DFT results

At the PBEsol level, CaAg2Se4 in I41/a (pressure: 2 GPa) shows a volume of 22.5 Å³/atom.

At the PET-OMAD-S+D3(BJ) (machine-learned potential) level, C10H18Br2N4S2Sn in P-1 (pressure: 3 GPa) shows a volume of 9.1 Å³/atom. Experiment gives C10H18Br2N4S2Sn (P-1) at ambient pressure a volume of 11.75 Å³/atom (293 K, diffraction).

At the PET-MAD-S 1.6 (machine-learned potential) level, Sr2Au6Pb in Fm-3m shows a volume of 25.0 Å³/atom.

At the WC level, 1T-palladium diselenide (+2% [1-100] uniaxial strain) shows a volume of 19.9 Å³/atom. In experiments on unstrained PdSe2 (Pbca), the volume is 21.20 Å³/atom (diffraction).

At the vdW-DF-C09 level, Na2SiMoN4 in I-4 (+3% biaxial strain in the (001) plane) shows a volume of 13.9 Å³/atom.

According to SevenNet-0 (machine-learned potential), Zr6ZnBi2 in P-62m has a volume of 23.1 Å³/atom.

According to r2SCAN+D3(BJ)-ATM+SOC, K3Tl3H4F2 in C2 has a volume of 20.9 Å³/atom.

According to WC, double perovskite NaBa2O6I has a volume of 14.7 Å³/atom.